Calculated properties

According to PBE, B1 Ga2 In1 N4 (space group Cm, No. 8) has a volume per atom of 11.1 Å3/atom.
At the PBEsol level, rock salt TiN (+1.5% (001) biaxial strain) shows a volume per atom of 9.5 Å3/atom. In experiments on unstrained TiN (Fm-3m), the volume is 9.51 Å³/atom (diffraction).
At the PET-OMat-S (machine-learned potential) level, TiWCo3Ni3 (space group Pmm2) (remark: without LO-TO splitting) shows a maximum zone-center phonon frequency (no LO-TO splitting) of 269 cm⁻¹.
At the rigid-ion Morse (force field) level, O4 Sn1 Ti1 (space group P-3m1, No. 164) (at p = 2 GPa) shows a volume per atom of 25.4 Å3/atom.
According to TPSS, Cd1 Hg2 S3 (space group Cm, No. 8) (remark: doubtful: the gap is so narrow that the bands may be crossed or inverted) has a calculated direct gap Eg,dir of 0.114 eV.
According to LDA, Co5Ni2Cu (space group P3m1) has a mean density of states in a window of roughly ±0.2 eV centred on EF of 0.963 states/eV per atom, a degree of spin polarisation around EF of -58.22 % and a maximum atom-resolved spin moment of 1.571 μB.
At the PBEsol level, L12 ScIn3 (-2% (001) biaxial strain) shows a calculated density of 7.513 g/cc, a mean NN distance of 3.084 Å, a shortest bond length from In to its first coordination sphere of 3.084 Å, a longest In bond length in the first coordination shell of 3.142 Å and a (001) out-of-plane strain of 1.666 %.
At the MS2 level, Cu1 Zr3 (space group Pm-3m, No. 221) shows a calculated band-gap energy of 0.00 eV.
At the PET-MAD-S 1.6 (machine-learned potential) level, Mo1 N2 Zr1 (space group C2/m, No. 12) (+0.8% (001) biaxial strain) shows a volume per atom of 11.5 Å3/atom.
At the PBE level, a sheet of BiSbSeTe2 (remark: doubtful) shows an ionization energy of 5.23 eV.
According to optB88-vdW, Ag1 Br1 Cl1 In1 (space group Amm2, No. 38) has an enthalpy of formation of -0.74 eV per atom.
According to HSE06@PBE, Cs3 O8 Ta1 (space group I-42m, No. 121) (+1.5% (110) biaxial strain) has a calculated band-gap energy of 5.34 eV.
At the RPBE level, Ba3 C2 Sn2 Zr3 (space group P-4m2, No. 115) shows a volume per atom of 27.0 Å3/atom.
At the PBEsol level, Al1 Ga1 In1 P3 (space group Imm2, No. 44) shows an enthalpy of formation of -0.37 eV per atom.
At the LDA level, Co1 Ni1 Si4 (space group R-3m, No. 166) ((0001) plane strained biaxially by +2%, remaining dimensions unchanged) shows a mean density of states in a window of roughly ±0.2 eV centred on EF of 0.204 states/eV per atom, a strain-induced change in total energy of 13.49 meV per atom and a mean in-plane stress (negative in compression) of 8.216 GPa.
At the PET-MAD-S 1.6 (machine-learned potential) level, Au1 Cu1 Sn1 (space group I4/mmm, No. 139) (-1.5% (110) biaxial strain) shows a volume per atom of 18.0 Å3/atom.
According to MS2, Mo1 Nb1 W2 (space group Cmm2, No. 35) (-3% (010) biaxial strain) has a calculated band-gap energy of 0.00 eV.
At the PBE level, Fe1 H4 Li1 (space group Cmmm, No. 65) shows a frequency of the lowest Γ-point optical mode (negative values denote imaginary frequencies) of -558.1 cm⁻¹.
According to MACE-MPA-0 (machine-learned potential), C2 Nb2 Ta1 W1 (space group P3m1, No. 156) (-3% (0001) biaxial strain) has a volume per atom of 13.1 Å3/atom.
According to PBE, tetrataenite (NiFe) (-0.5% (001) biaxial strain) has a frequency of the lowest Γ-point optical mode (negative values denote imaginary frequencies) of 200.8 cm⁻¹.
At the PBEsol level, Pb3Ge7 (space group R3m) shows a calculated band-gap energy of 0.00 eV.
At the WC level, Co1 Ir2 Ru1 (space group C2/m, No. 12) (-1.6% (001) biaxial strain) shows a magnetization M of 0.27 Bohr magnetons per atom.
At the PBE+D3(BJ) level, Bi1 Ga2 Sb1 (space group P4mm, No. 99) shows a volume per atom of 24.9 Å3/atom.
At the SCAN level, CdMnSSe (space group Cm) shows a CBM effective mass of 0.12 m₀.